Calculations on ordered Mg0.5Zn0.5O (Pmc21) (+3% strain along the [100] axis, no transverse cell relaxation) with HSE yield a computed direct gap Eg,dir of 3.708 eV. In the lab, Mg0.5Zn0.5O (alloy, P63mc) shows a band gap of 4.5 eV (film).
With GGA-PBEsol, we obtain for ordered Sn0.25Ge0.75 (P-4m2) a mass density of 5.446 g/cm3, an average nearest-neighbor distance of 2.525 Å, a unit-cell edge length a of 4.165 Å, a lattice parameter c of 5.915 Å and a ⟨d⟩ from the Sn site to its 4 NNs of 2.617 Å.
Calculations on SnPb3S4 (P4/mmm) (+2.4% (110) biaxial strain) with LAK yield a strain energy Es of 12.08 meV/atom and a mean in-plane normal stress in the tension-positive convention of 2.736 GPa.
Calculations on CaPbO3 (I4/mcm) with MACE-MPA-0 (machine-learned potential) yield a min. optical phonon freq. at Γ (imag. as negative) of -188.2 cm-1.
With SCAN, we obtain for Al3P2As (P3m1) (+2.4% (0001) biaxial strain) a mh* (harmonic average over directions) of 0.329 mₑ, a strain energy Es of 14.09 meV/atom and a mean in-plane normal stress in the tension-positive convention of 4.317 GPa.
Calculations on InGa7P8 (P3m1) (+1% biaxial strain in the (0001) plane) with GFN1-xTB (tight binding) yield a strain energy Es of 2.164 meV/atom and a mean in-plane normal stress in the tension-positive convention of 1.490 GPa.
With LDA, we obtain for ZnPbSe2 (R3m) (keeping the PbCdSe2 lattice) a mh* (harmonic average over directions) of 0.666 mₑ.
With vdW-DF-cx, we obtain for Cu2SnHfO4 (Cm) a DOS near EF (about ±0.2 eV) of 0.179 states/eV per atom.